[PET-OMAD-S (machine-learned potential)] monoclinic HfO₂ [P2₁/c], -1% (010) biaxial strain: atomic volume = 11 Å³/atom; vs observed: unstrained HfO2 (P21/c): volume = 11.53 Å³/atom (diffraction)
[optB88-vdW] CuAu-type LiBi: atomic volume = 24 Å³/atom
[PET-OMAD-S (machine-learned potential)] In3GaSe4 [I-42m], +0.75% uniaxial strain along [001]: atomic volume = 26 Å³/atom
[EAM (force field)] A15 Zr₃Au, +1% (110) biaxial strain: atomic volume = 23 Å³/atom; vs observed: unstrained Zr3Au (Pm-3n): volume = 20.64 Å³/atom (diffraction)